DFT results

## ordered W0.25Mo0.75N [P-6m2]
PBEsol results
c33: 805.7 GPa
c44: 242.2 GPa
isotropic Poisson ratio (VRH): 0.243
longitudinal sound speed in the polycrystalline material: 7.952 km s⁻¹
S-wave velocity of the polycrystalline material: 4.633 km s⁻¹
elastic Debye temperature θD: 713.5 K

## Ta2Be [I4/mcm]
PBEsol results
c33: 273.6 GPa
c44: 144.0 GPa
isotropic Poisson ratio (VRH): 0.256
longitudinal sound speed in the polycrystalline material: 4.964 km s⁻¹
S-wave velocity of the polycrystalline material: 2.842 km s⁻¹
elastic Debye temperature θD: 385.8 K

## Ga3P2Sb [I-4m2]
PBEsol results
c33: 111.7 GPa
c44: 51.14 GPa
isotropic Poisson ratio (VRH): 0.250
HV (empirical estimate): 6.433 GPa
longitudinal sound speed in the polycrystalline material: 5.163 km s⁻¹
S-wave velocity of the polycrystalline material: 2.981 km s⁻¹

## K4BeP2 [R-3m]
PBEsol results
c33: 48.39 GPa
c44: 4.65 GPa
isotropic Poisson ratio (VRH): 0.300
longitudinal sound speed in the polycrystalline material: 4.229 km s⁻¹
S-wave velocity of the polycrystalline material: 2.262 km s⁻¹
elastic Debye temperature θD: 238.5 K

## ScCuS2 [P3m1]
PBEsol results
c33: 164.9 GPa
c44: 31.63 GPa
isotropic Poisson ratio (VRH): 0.316
longitudinal sound speed in the polycrystalline material: 6.081 km s⁻¹
S-wave velocity of the polycrystalline material: 3.155 km s⁻¹
elastic Debye temperature θD: 404.4 K

## W3Ta [P4_2/mmc]
PBEsol results
c33: 519.3 GPa
c44: 76.42 GPa
isotropic Poisson ratio (VRH): 0.326
longitudinal sound speed in the polycrystalline material: 4.862 km s⁻¹
S-wave velocity of the polycrystalline material: 2.468 km s⁻¹
elastic Debye temperature θD: 324.4 K

## ordered Mg0.5Zn0.5O [R-3m]
PBEsol results
c33: 318.4 GPa
c44: 69.16 GPa
isotropic Poisson ratio (VRH): 0.289
longitudinal sound speed in the polycrystalline material: 7.340 km s⁻¹
S-wave velocity of the polycrystalline material: 3.995 km s⁻¹
elastic Debye temperature θD: 625.8 K

## YScN2 [P-4m2], lattice fixed to that of YGaN2
PBEsol results
c33: 184.9 GPa
c44: 43.23 GPa
isotropic Poisson ratio (VRH): 0.447
longitudinal sound speed in the polycrystalline material: 6.778 km s⁻¹
S-wave velocity of the polycrystalline material: 2.091 km s⁻¹
elastic Debye temperature θD: 291.1 K

## WMoC [I-4m2]
r2SCAN results
c33: 526.3 GPa
c44: 162.0 GPa
direction-averaged Drude plasma frequency: 4.527 eV
Drude ħω_p (ab-plane component): 4.662 eV
bare c-axis plasma frequency ωp,c: 4.245 eV
directionally averaged resistivity–mean free path product: 12.53 10⁻¹⁶ Ω m²

## HfZr2N3 [P-3m1]
r2SCAN results
c33: 438.1 GPa
c44: 190.9 GPa
isotropic Poisson ratio (VRH): 0.249
longitudinal sound speed in the polycrystalline material: 7.180 km s⁻¹
S-wave velocity of the polycrystalline material: 4.152 km s⁻¹
elastic Debye temperature θD: 601.0 K

## W2Al3 [I4/mmm]
LDA results
c33: 304.9 GPa
c44: 112.4 GPa
isotropic Poisson ratio (VRH): 0.324

## Ni3Cu3Sn2 [P-6m2]
PBEsol results
c33: 271.1 GPa
c44: 60.31 GPa
isotropic Poisson ratio (VRH): 0.340
longitudinal sound speed in the polycrystalline material: 4.967 km s⁻¹
S-wave velocity of the polycrystalline material: 2.447 km s⁻¹
elastic Debye temperature θD: 347.5 K

## tetra-auricupride (AuCu)
PBEsol results
c33: 176.1 GPa
c44: 79.59 GPa
isotropic Poisson ratio (VRH): 0.409
longitudinal sound speed in the polycrystalline material: 3.760 km s⁻¹
S-wave velocity of the polycrystalline material: 1.473 km s⁻¹
elastic Debye temperature θD: 205.2 K

## ilmenite-type ZnSiO3 [R-3]
PBEsol results
c33: 310.4 GPa
c44: 27.31 GPa
isotropic Poisson ratio (VRH): 0.350

## delafossite CuRhO2 [R-3m]
PBEsol results
c33: 423.9 GPa
c44: 27.11 GPa
isotropic Poisson ratio (VRH): 0.386
longitudinal sound speed in the polycrystalline material: 5.912 km s⁻¹
S-wave velocity of the polycrystalline material: 2.544 km s⁻¹
elastic Debye temperature θD: 378.7 K

## Ga3Ni2 [P-3m1]
PBEsol results
c33: 307.5 GPa
c44: 70.95 GPa
isotropic Poisson ratio (VRH): 0.274
longitudinal sound speed in the polycrystalline material: 5.529 km s⁻¹
S-wave velocity of the polycrystalline material: 3.087 km s⁻¹
elastic Debye temperature θD: 429.8 K

## dolomite CaMgC2O6 [R-3]
PBEsol results
c33: 110.8 GPa
c44: 41.04 GPa
isotropic Poisson ratio (VRH): 0.295
longitudinal sound speed in the polycrystalline material: 7.397 km s⁻¹
S-wave velocity of the polycrystalline material: 3.990 km s⁻¹
elastic Debye temperature θD: 603.1 K
expt.: C33 = 113 GPa (dolomite, 298 K), C44 = 39.8 GPa (ultrasonic), Poisson's ratio = 0.292 (trigonal, 298 K, Hill average of single-crystal stiffnesses, ultrasonic pulse), longitudinal speed of sound = 7.05 km/s (dolomite), transverse speed of sound = 3.96 km/s (dolomite), Debye temperature = 602.5 K (single crystal, 298 K, from elastic constants, Hill average from single-crystal elastic constants, ultrasonic pulse)

## HfTa2C3 [P-3m1]
r2SCAN results
c33: 573.6 GPa
c44: 250.9 GPa
direction-averaged Drude plasma frequency: 6.188 eV
Drude ħω_p (ab-plane component): 6.330 eV
bare c-axis plasma frequency ωp,c: 5.894 eV
directionally averaged resistivity–mean free path product: 10.94 10⁻¹⁶ Ω m²

## MgHgSeTe [R3m]
PBEsol results
c33: 60.96 GPa
c44: 11.19 GPa
isotropic Poisson ratio (VRH): 0.354
longitudinal sound speed in the polycrystalline material: 3.201 km s⁻¹
S-wave velocity of the polycrystalline material: 1.522 km s⁻¹
elastic Debye temperature θD: 163.2 K

## TiMoC [I4_1md]
PBEsol results
c33: 290.2 GPa
c44: 98.65 GPa
direction-averaged Drude plasma frequency: 3.024 eV
Drude ħω_p (ab-plane component): 3.286 eV
bare c-axis plasma frequency ωp,c: 2.416 eV
directionally averaged resistivity–mean free path product: 13.62 10⁻¹⁶ Ω m²

## wurtzite ZnSe [P6_3mc]
PBE results
c33: 110.3 GPa
c44: 22.36 GPa
isotropic Poisson ratio (VRH): 0.297
longitudinal sound speed in the polycrystalline material: 4.254 km s⁻¹
S-wave velocity of the polycrystalline material: 2.284 km s⁻¹
elastic Debye temperature θD: 264.8 K
expt.: ZnSe (F-43m): Poisson's ratio = 0.28 (polycrystal, CVD), longitudinal speed of sound = 4.27 km/s (298 K), transverse speed of sound = 2.46 km/s; ZnSe (cubic, F-43m): Debye temperature = 270 K (single crystal)

## α-GeTe, (0001) in-plane biaxial strain of -1.2%
PBEsol results
c33: 56.97 GPa
c44: 47.24 GPa
elastic strain energy: 2.479 meV per atom
average of the two in-plane principal stresses (tension taken as positive): -1.269 GPa
isotropic Poisson ratio (VRH): 0.194
longitudinal sound speed in the polycrystalline material: 3.817 km s⁻¹
expt.: unstrained GeTe (R3m): longitudinal speed of sound = 3.3 km/s (polycrystal, resonant ultrasound spectroscopy); unstrained GeTe (rhombohedral, R3m): Poisson's ratio = 0.25 (ceramic, 300 K, derived from ultrasonic sound velocities)

## GaAlP2 [R3m]
PBEsol results
c33: 171.0 GPa
c44: 43.36 GPa
isotropic Poisson ratio (VRH): 0.261
HV (empirical estimate): 7.432 GPa
longitudinal sound speed in the polycrystalline material: 6.838 km s⁻¹
S-wave velocity of the polycrystalline material: 3.890 km s⁻¹

## hexagonal GaN, at 3 GPa
PBEsol results
c33: 400.0 GPa
c44: 91.11 GPa
isotropic Poisson ratio (VRH): 0.276
longitudinal sound speed in the polycrystalline material: 7.468 km s⁻¹
S-wave velocity of the polycrystalline material: 4.157 km s⁻¹
elastic Debye temperature θD: 616.0 K
expt.: GaN (P63mc) at ambient pressure: C33 = 398 GPa (single crystal, 300 K), Poisson's ratio = 0.183 (298 K), transverse speed of sound = 4.444 km/s (single crystal, average of measured single-crystal elastic constants), Debye temperature = 600 K (298 K); GaN (wurtzite, P63mc) at ambient pressure: C44 = 101 GPa, longitudinal speed of sound = 8 km/s